{"formula": "InTaSe2", "sg": "P-6m2", "xc": "r2SCAN meta-GGA", "formation energy per atom [eV per atom]": -0.75}
{"formula": "α-NbO2", "sg": "I41/a", "case": "(101) surface", "xc": "r2SCAN meta-GGA", "remark": "perhaps lowered by a distortion", "surface energy [J/m^2]": 1.29}
{"formula": "Ca₂Pb (dicalcium plumbide)", "sg": "Pnma, #62", "case": "(1 1 1) face", "xc": "r2SCAN meta-GGA", "surface energy [J/m^2]": 0.67}
{"formula": "La2ZnGeC6", "sg": "P-6m2", "xc": "r2SCAN meta-GGA", "atomic volume [Å³ per atom]": 14.8}
{"formula": "HgIn2Se3Br2", "sg": "Pmn21", "xc": "a learned potential, on a structure that the potential relaxed and DFT didn't", "volume after relaxation with a machine-learning interatomic potential instead of DFT [Å³ per atom]": 34.98, "MLIP formation energy (MLIP-relaxed structure, no DFT relaxation) [eV per atom]": -0.625, "energy relative to competing phases from a machine-learning potential, on a geometry optimized with the potential but not with DFT [meV atom⁻¹]": 77}
{"formula": "Ca₂SiO₃(CN₂)", "sg": "P-62m, #189", "case": "(20-21) face", "xc": "r2SCAN meta-GGA", "remark": "may be polar", "surface energy [J/m^2]": 0.96}
{"formula": "CaSn4Te5", "sg": "Imm2", "case": "temperature: 600, bands: hse06, carriers: holes, doping: 19", "xc": "AMSET without the carriers' screening of phonons (r2SCAN's bands fitted to HSE06's, with spin-orbit coupling)", "Fröhlich scattering fraction for holes in the impurity-free crystal at 600 K [%]": 90, "1/τ_POP (holes, pure crystal, 600 K) [per ps]": 49.6, "Seebeck coefficient calculated with AMSET at 600 K and a hole concentration of 10¹⁹ cm⁻³ [μV/K]": 238}
{"formula": "MgPt₂Ga₂", "sg": "P-3m1, #164", "xc": "r2SCAN+rVV10", "computed bandgap energy [eV]": 0.00}
{"formula": "Na2CaTa2Nb2O8", "sg": "Amm2", "xc": "HSE06 hybrid DFT", "atomic volume [Å³ per atom]": 11.6}
{"formula": "Sc₆SeO₁₂", "sg": "R-3, #148", "xc": "HSE06 hybrid DFT", "formation energy per atom [eV per atom]": -3.08}
{"formula": "NaSrTiReO₆", "sg": "P4mm, #99", "xc": "r2SCAN meta-GGA", "shear elastic modulus [GPa]": 91, "Young's modulus E [GPa]": 232}
{"formula": "K₂Li₂Ba₄Ag₄Po₃Te₉", "sg": "Pmm2, #25", "case": "wavelength: 633, thickness: 10", "xc": "r2SCAN, from the optical spectrum", "Drude plasma frequency [eV]": 3.68}
{"formula": "KTaSeS", "sg": "P6₃mc, #186", "xc": "r2SCAN+rVV10 with independent particles and HSE06's gap, where absorption reaches 1 per μm", "remark": "by direct transitions alone, 0.51 eV above the indirect gap", "optical absorption edge taken at α = 1 μm⁻¹ [eV]": 1.72}
{"formula": "SbOCl", "sg": "P21/c", "xc": "r2SCAN+rVV10", "atomic volume [Å³ per atom]": 21.8, "measured": "volume 22.66 Å³/atom (diffraction)"}
{"formula": "LiBa3Ca4", "sg": "R-3m", "xc": "r2SCAN meta-GGA", "formation energy per atom [eV per atom]": 0.09}
{"formula": "NiHf2S4", "sg": "Cm", "xc": "r2SCAN's bands fitted to HSE06's (with spin-orbit coupling)", "signed HSE06+SOC energy gap of the underlying bands (negative = overlap) [eV]": 0.89}
{"formula": "BOF (boron oxyfluoride)", "sg": "Pnma, #62", "case": "(0 1 0) face", "xc": "r2SCAN meta-GGA", "surface energy [J/m^2]": 0.10}
{"formula": "Mg₇Ge₂Bi₂", "sg": "P-4m2, #115", "xc": "r2SCAN meta-GGA", "r2SCAN Boltzmann-transport lattice thermal conductivity κl along the best-conducting direction at 300 K [W/mK]": 2.94}
{"formula": "LaRh₃O₆", "sg": "Pnma, #62", "xc": "HSE06 hybrid DFT", "computed bandgap energy [eV]": 2.28}
{"formula": "Zn₂MnO₃", "sg": "Cc, #9", "xc": "a switching path (energies and Berry phases in r2SCAN+U)", "ideal polarisation reversal field [MV/cm]": 17.3}
{"formula": "CuBe2AlS4", "sg": "I-4", "xc": "r2SCAN meta-GGA", "bulk elastic modulus [GPa]": 94}
{"formula": "(10-13) NiCuSi surface", "sg": "P6₃/mmc, #194", "case": "spin polarisation off", "xc": "r2SCAN meta-GGA", "surface energy [J/m^2]": 1.45}
{"formula": "BaAu2Ga2", "sg": "I4/mmm", "xc": "r2SCAN+rVV10", "formation energy per atom [eV per atom]": -0.60}
{"formula": "Ni₉O₁₀", "sg": "P-1, #2", "xc": "r2SCAN+U with the gap of HSE06, with independent particles", "k_film(365 nm)": 0.51, "film n at 365 nm": 2.36}
{"formula": "Cs₆TlGaSb₄", "sg": "Cm, #8", "xc": "r2SCAN meta-GGA", "computed bandgap energy [eV]": 0.95}
{"formula": "(3 1 1) spinel magnesium thioaluminate surface", "xc": "r2SCAN meta-GGA", "surface energy [J/m^2]": 0.70}
{"formula": "Y₃SbTe₂", "sg": "P-3m1, #164", "case": "start: r²SCAN", "xc": "G₀W₀@r2SCAN", "G0W0 electron lifetime at 2 eV [fs]": 3.8, "G₀W₀ IMFP for 2 eV electrons [nm]": 1.3, "quasihole lifetime at 2 eV from one-shot GW [fs]": 16.8, "G0W0 hole inelastic mean free path at 2 eV [nm]": 5.2, "G₀W₀ IMFP for 5 eV electrons [nm]": 0.6}
{"formula": "Mg₃Al₁₃O₂", "sg": "P-3m1, #164", "xc": "r2SCAN meta-GGA", "electrical resistivity of a square nanowire 8 nm wide at 300 K (r2SCAN, with any SOC correction) [μΩ·cm]": 9.9, "r2SCAN Drude scattering time τ of electrons at 300 K, including any SOC correction [fs]": 12.6, "phonon-limited resistivity at 77 K from the Ziman formula (r2SCAN, including any spin-orbit correction) [μΩ·cm]": 0.77, "ħω_p (r2SCAN, incl. any SOC correction) [eV]": 7.08, "temperature coefficient of the phonon-limited resistivity at 300 K (r2SCAN, with any spin-orbit correction) [% per K]": 0.397, "maximum-to-minimum directional resistivity ratio from r2SCAN with any spin-orbit coupling correction": 60.48}
{"formula": "Sr₃Ti₃O₈", "sg": "Pmmm, #47", "xc": "r2SCAN meta-GGA", "computed bandgap energy [eV]": 0.00}
{"formula": "Be₃N₂ (beryllium nitride)", "sg": "P2₁3, #198", "xc": "r2SCAN+rVV10", "magnetic moment per atom [μB per atom]": 0.00}
{"formula": "CoGaAl", "sg": "Pnma", "case": "(212) surface, no spin", "xc": "r2SCAN meta-GGA", "vacuum work function [eV]": 4.66}
{"formula": "(11-20) Mo₂GeAs surface", "sg": "P-6m2, #187", "xc": "r2SCAN meta-GGA", "surface energy [J/m^2]": 1.83}